LDA run on AlB2-type thorium disilicide finished: a-axis length = 4.065 angstrom, c-axis lattice parameter = 4.108 angstrom; vs experimental value: a = 4.136, c = 4.126 Å (X-ray diffraction)
rev-vdW-DF2 run on Rb4Ge(P2Se6)2 [Pca21] finished: a-axis length = 14.193 angstrom, b lattice parameter = 7.234 angstrom, c-axis lattice parameter = 24.317 angstrom; vs experimental value: a = 14.188, b = 7.357, c = 24.291 Å (293 K, diffraction, on the paper's own axes)
PBEsol run on Lu5Ge3 [P63/mcm] finished: a-axis length = 8.184 angstrom, c-axis lattice parameter = 6.107 angstrom; vs experimental value: a = 8.24, c = 6.17 Å (hexagonal)
LAK run on Tm2S3 [Ia-3] finished: a-axis length = 12.596 angstrom; vs experimental value: a = 12.489 Å (diffraction)